Bi₂Te₂Se (#166)
functional: HSE06+D3
remark: without LO-TO splitting
highest Γ-point phonon frequency: 163 cm-1
measured: highest zone-centre phonon = 154.6 cm⁻¹ (ordered tetradymite, quintuple layers Te-Bi-Se-Bi-Te, single crystal, 10 K, Raman scattering)

spinel MnSc₂S₄, (310) face
functional: r²SCAN
γ_surf: 0.76 J m-2

BiAsO₃ (#14), (010) face
functional: r²SCAN+D4
VBM depth below vacuum: 5.71 eV

Tl₂Pb (#164), spin-orbit: if heavy
functional: Eliashberg theory (on r²SCAN's linear response, with PBEsol's spin-orbit correction)
isotropic Migdal–Eliashberg critical temperature: 3.7 K
r2SCAN superconducting critical temperature from the anisotropic Eliashberg equations with any spin–orbit coupling (SOC) correction applied: 3.9 K
electron-phonon coupling constant: 1.22
α²F-weighted log-average phonon energy from r2SCAN, including any correction for SOC: 3.8 meV
linear specific heat coefficient γel (r2SCAN, incl. any SOC correction): 6.07 mJ/(mol K²)
London magnetic penetration depth of the defect-free crystal (r2SCAN plus any SOC correction): 50 nm
measured: Tl2Pb (phase not stated): superconducting temperature = 3.75 K (electrical and magnetic measurement)

OsMo₂Te₄ (#2), temperature: 300
functional: Boltzmann equation in r²SCAN+rVV10
orientation-averaged phonon thermal conductivity at room temperature from r²SCAN Boltzmann transport calculations: 7.47 W/m-K
300 K lattice thermal conductivity (LTC) in the lowest-κ direction from r2SCAN Boltzmann transport calculations: 7.01 W/m-K
ratio of κL in the most conductive direction to that in the least conductive at room temperature (Boltzmann transport, r²SCAN): 1.13
mean relative phonon linewidth at room temperature (BTE, r2SCAN): 0.63 %
Wigner coherence term as a fraction of the total lattice thermal conductivity at room temperature (r2SCAN, Boltzmann transport): 0.62 %

Na₅Ca₄V₄O₁₆F (#82)
functional: HSE06
computed lowest direct bandgap: 5.54 eV

CrO₂ (#87)
functional: r²SCAN+rVV10
D_calc: 4.06 g/cm³
energy above the lowest-energy combination of other phases: 111 meV atom⁻¹
E_coh: 5.28 eV atom⁻¹
D(EF): 0.31 per eV per atom
measured: CrO2 (P42/mnm): cohesive energy = 5.16 eV per atom; CrO2 (rutile, P42/mnm): density = 4.83 g/cm³

Na2Mg2Al(PO4)3 (C2)
functional: r²SCAN
magnetic moment per atom: 0.00 μB/atom

Li₂CaH₄ (#62)
functional: DD-RSH-CAM
computed band gap: 5.56 eV

Ba3La2Ge2Se4 (R-3m)
functional: r²SCAN+rVV10
spectral width of the hyperbolic region: 0.00 eV
C*: 9
L*: 54
a* (redness/greenness): 9
CIELAB yellow-blue coordinate b*: -2
smallest eigenvalue of the plasma frequency tensor: 0.53 eV

Mg2TiN2F2 (R-3m)
functional: r²SCAN
magnetic moment per atom: 0.00 μB/atom

Ti₂O₂N (#15)
functional: r²SCAN
photon-energy span of the optically clear window above the lowest-lying plasmon mode: 0.00 eV
spectral width of the hyperbolic region: 0.00 eV
C*: 14
L*: 53
a* (redness/greenness): 14
CIELAB yellow-blue coordinate b*: -4

BaTb₂PdO₅ (#62), temperature: 300
functional: r²SCAN
κL (avg., isotopically pure, 300 K, r2SCAN-BTE): 1.74 W/m-K
four-phonon scattering rate of heat-carrying phonons normalized to their total rate at room temperature (Boltzmann equation, r2SCAN functional): 17.0 %
Λ50 at room temperature (phonon BTE, r2SCAN): 8.6 nm

AgAuSiTe3 (Cc), temperature: 300
functional: Boltzmann equation in PET-MAD, on a structure that the potential relaxed and DFT didn't
directionally averaged lattice contribution to the thermal conductivity at room temperature (MLFF + BTE): 0.44 W/m-K
largest principal value of the lattice thermal conductivity tensor at room temperature (machine learning interatomic potential, phonon BTE): 0.56 W/m-K
lattice thermal conductivity along the least conductive direction at room temperature (BTE, machine-learned potential): 0.34 W/m-K
κph anisotropy ratio (max/min, 300 K, MLFF + BTE): 1.65
average isotopically pure lattice thermal conductivity at room temperature (BTE, machine-learning potential): 0.45 W/m-K
MLIP-BTE average phonon linewidth normalized by frequency at room temperature: 6.11 %

SrMg₂N₂ (#164), gap: HSE06, wavelength: 197, period: 100, width: 30, height: 150
functional: r²SCAN with the gap of HSE06, with independent particles
thin-film refractive index (n) at λ = 197 nm: 2.33
film k at 197 nm: 1.18

Ti₃Se (#82)
functional: GGA-PBEsol
B0: 140 GPa

Rb₂MgSnTe₄ (#121), temperature: 300
functional: r²SCAN+rVV10
κph ∥ c (300 K, BTE, r2SCAN): 1.81 W/m-K

Sc₂Ga₅O₁₀ (#166), spin-orbit: if heavy
functional: phonons alone in r²SCAN, at 300 K
resistivity due to phonon scattering at room temperature, calculated with the r2SCAN functional and any correction for spin-orbit interaction: 55.09 μΩ cm
electron λ_mfp (300 K, r2SCAN, any SOC correction applied): 11.8 nm

BeSiAs₂ (#112), temperature: 300
functional: r²SCAN
lattice thermal conductivity along the most conductive direction at room temperature (BTE, r2SCAN): 110.52 W/m-K
κL (avg., isotopically pure, 300 K, r2SCAN-BTE): 110.34 W/m-K
four-phonon scattering rate of heat-carrying phonons normalized to their total rate at room temperature (Boltzmann equation, r2SCAN functional): 11.9 %
Λ50 at room temperature (phonon BTE, r2SCAN): 392.8 nm
a-axis lattice thermal conductivity at room temperature (r2SCAN, phonon BTE): 108.12 W/m-K
lattice thermal cond. κ_latt ∥ b (T = 300 K, r2SCAN, Boltzmann eq.): 108.12 W/m-K

NbOsSb (#216)
functional: r²SCAN
ΔHf: -0.39 eV atom⁻¹

spinel CdGa₂O₄
functional: r²SCAN
B0: 182 GPa

GeIrSe (Pbca)
functional: a fit to the RPA's screening (on r²SCAN's bands)
inverse screening length: 1.38 Å⁻¹

Pd₂SnO₆ (#162), temperature: 300
functional: Boltzmann equation in PET-MAD, on a structure that the potential relaxed and DFT didn't
proportion of lattice thermal conductivity due to interband phonon tunnelling at room temperature (Boltzmann transport, machine-learned interatomic potential): 1.04 %
relative contribution of four-phonon processes to the scattering of heat-carrying modes at room temperature, from the Boltzmann transport equation with a machine-learned potential: 3.4 %
phonon mean free path at which the normalized cumulative κL reaches 0.5 (BTE with an MLFF, T = 300 K): 80.3 nm
aa component of the lattice thermal conductivity tensor at room temperature (phonon Boltzmann equation, ML interatomic potential): 23.54 W/m-K
κL along b at room temperature (BTE, MLIP): 23.54 W/m-K
lattice thermal conductivity along the c axis at room temperature (BTE, MLIP): 19.77 W/m-K

Mo4P3Te2 (R3m)
functional: optB88-vdW
V/N: 18.2 Å3/atom